Q: What does GW (G₀W₀@PBE) give for Mo2S2SeTe in P3m1?
A: The calculated band gap is 0.9 eV.

Q: What does PBEsol give for Bi8Te3 in R-3m (-1.5% biaxial strain parallel to (0001), zero out-of-plane strain)?
A: The calculated band gap is 0.0 eV.

Task: estimate the r2SCANh result for Al3ZnAsTe4 in P1.
Answer: calculated band gap 2.5 eV

Q: What does HSE06 give for Y2S2Se in Immm?
A: The calculated band gap is 2.7 eV.

Task: estimate the PBEsol result for Ti3Pd13 in P-6m2 (on the lattice of Ti3Ni13).
Answer: calculated band gap 0.0 eV

Task: estimate the HSE12s result for In2Ga3As5 in Cm.
Answer: calculated band gap 0.9 eV
In the lab, Ga0.6In0.4As (alloy, F-43m) shows a band gap of 0.9 eV (polycrystal, direct, n-type, extrapolated to 0 K, optical absorption).

Q: What does GW (G₀W₀@r2SCAN) give for W3MoO12 in I4mm (-1% biaxial strain in the (110) plane)?
A: The calculated band gap is 1.1 eV.

Task: estimate the DD-RSH-CAM result for H8NC3Cl in P2_1/c (+2.4% axial strain in the [010] direction).
Answer: calculated band gap 9.3 eV

Q: What does HSE06 give for Zr2Ni12Si7 in P-3 (-2.4% biaxial strain in the (11-20) plane)?
A: The calculated band gap is 0.0 eV.

Task: estimate the HSE06 result for ZnCoSr2O2S2 in P3m1 (fixed Sr2CoZnO2Se2 cell).
Answer: calculated band gap 3.0 eV

Task: estimate the r²SCAN result for YBr3 in Pmmn.
Answer: calculated band gap 3.3 eV

Task: estimate the HISS result for BiAg8Ca2Sb in P-4m2.
Answer: calculated band gap 0.0 eV

Q: What does DD-r2SCANH give for C4H12CuN2O4 in P2_1/c?
A: The calculated band gap is 7.1 eV.

Q: What does HSE06 give for tetragonal MoO2 ((110) biaxial strain, ε = +1.5%)?
A: The calculated band gap is 0.0 eV.

Q: What does PBEsol give for In2Ag4Ca3 in C2/m (+2.4% axial strain in the [100] direction)?
A: The calculated band gap is 0.0 eV.

Task: estimate the PBEsol result for AlYO2S in P4mm ((001) biaxial strain, ε = -2.4%).
Answer: calculated band gap 3.4 eV

Task: estimate the DD-RSH-CAM result for HgI in I4/mmm (at 0.5 GPa).
Answer: calculated band gap 2.4 eV
Experiment gives HgI (I4/mmm) a band gap of 2.37 eV (at 300 K, by optical absorption, on a single crystal).

Task: estimate the CAM-B3LYP result for C4O6 in P2_1/c.
Answer: calculated band gap 8.1 eV

Task: estimate the HSE06 result for NbScCaRaO6 in F-43m.
Answer: calculated band gap 4.3 eV

Q: What does HSE06 give for WLa4As2Te in P2/m?
A: The calculated band gap is 0.0 eV.

Q: What does HSE06 give for YFeCd5 in P4/mmm (remark: not the ground state)?
A: The calculated band gap is 0.0 eV.

Q: What does r²SCAN give for Ga6InSb7 in R3m (remark: doubtful: the gap is so narrow that the bands may be crossed or inverted)?
A: The calculated band gap is 0.1 eV.

Q: What does LDA+U give for MnMgO3 in Cmcm (remark: not the ground state)?
A: The calculated band gap is 1.0 eV.

Q: What does optB88-vdW give for HgCu2SiS2TeSe in P1 ((001) biaxial strain, ε = -3%)?
A: The calculated band gap is 0.5 eV.

Task: estimate the HSE06 result for Sn2Ta2La in I4/mmm.
Answer: calculated band gap 0.0 eV

Task: estimate the HSE12s result for Al2CdGeO6 in P-3m1.
Answer: calculated band gap 0.6 eV

Q: What does HSE06 give for Hf3Si3N8 in R3?
A: The calculated band gap is 3.7 eV.

Q: What does PBEsol give for HgZn5SSe5 in R3?
A: The calculated band gap is 0.8 eV.

Task: estimate the HSE06 result for Ni2Pt2Co3Fe in P-4m2 (pressure: 4 GPa).
Answer: calculated band gap 0.0 eV

Q: What does LDA give for S in P42/mnm?
A: The calculated band gap is 0.0 eV.
In experiments on S (Fddd), the band gap is 2.65 eV (direct).

Task: estimate the r2SCAN0 result for AlLi2BSe4 in I-4.
Answer: calculated band gap 4.4 eV

Q: What does HSE06 give for C18H19F2FeN6O3S2 in Cc?
A: The calculated band gap is 1.9 eV.